First-principles data

* CoFe5O8 (space group #13): r2SCAN+U formation energy per atom -1.6 eV/atom
* RbO2 (rubidium superoxide) (space group #139): r2SCAN mass density 3.37 g/cm³, N(EF) 0.94 per eV per atom [measured: RbO2 (tetragonal, I4/mmm): density = 3 g/cm³ (298 K)]
* CsCdAs (space group P4/nmm): r2SCAN+rVV10 formation energy per atom -0.6 eV/atom
* TlPrI6 (space group #10): r2SCAN+rVV10 formation energy per atom -1.0 eV/atom
* alpha-manganese molybdate (space group #12): r2SCAN average volume per atom 14 Å3/atom [measured: volume = 14.23 Å³/atom (diffraction)]
* V5O4(PO4)2 (space group #2): r2SCAN+rVV10 computed Eg 0.4 eV
* YFe2 (space group #194): PBE average volume per atom 16 Å3/atom
* PtBr2 (space group C2/c): r2SCAN+rVV10 average volume per atom 27 Å3/atom
* TiCuSi2 (space group #129): r2SCAN formation energy per atom -0.4 eV/atom
* Pr5Fe2B6 (space group #166), NSP calculation: PBE average volume per atom 17 Å3/atom
* Ba2EuSbO6 (space group R-3): the free ion's multiplets free-ion μ_eff of the f ion at 300 K 3.1 Bohr magnetons
* SrIn3 (space group #194): r2SCAN net magnetic moment μ 0.0 μ_B/atom
* Co3Ru2Br12 (space group #157): r2SCAN+U mass density 4.74 g/cm³, signed distance to the hull of all other phases (positive above) 7 meV per atom, N(EF) 0.13 per eV per atom
* MoFeB2 (space group #62): r2SCAN net magnetic moment μ 0.0 μ_B/atom
* Fe3Ni20B6 (space group #225): r2SCAN formation energy per atom -0.2 eV/atom
* RbCr2F6 (space group #91): r2SCAN+U mass density 3.53 g/cm³, signed distance to the hull of all other phases (positive above) 26 meV per atom
* Na2MnP2O7 (space group C2/c): r2SCAN+U net magnetic moment μ 0.0 μ_B/atom
* Hf3O4NCl (space group #164): PBE computed Eg 3.2 eV
* SiOI2 (space group #4): PBE mass density 2.87 g/cm³, signed distance to the hull of all other phases (positive above) 43 meV per atom, cohesive energy Ec 3.82 eV/atom
* Rb2PdBiAs (space group #40): HSE06 computed lowest direct bandgap 1.63 eV
* Rb3ScCl6 (space group #166), NSP calculation: r2SCAN+U average volume per atom 35 Å3/atom [measured: Rb3ScCl6 (Fm-3m): volume = 30.52 Å³/atom (293 K, diffraction)]
* (C4H8O2)(Cl2) (space group #12): HSE06+D3 computed lowest direct bandgap 3.89 eV, mass density 1.58 g/cm³
* Li2MoAl (space group #129): r2SCAN shear modulus G 24 GPa, elastic modulus (E) 56 GPa
* La3Sn3As2 (space group #63): r2SCAN net magnetic moment μ 0.0 μ_B/atom
* Tl2NiPdCl6 (space group #225): r2SCAN+rVV10 formation energy per atom -1.0 eV/atom
* Er2Ir6B (space group Cm): PBE shear modulus G 79 GPa, elastic modulus (E) 211 GPa
* CsNaFe2O4 (space group #148): r2SCAN+U computed Eg 3.5 eV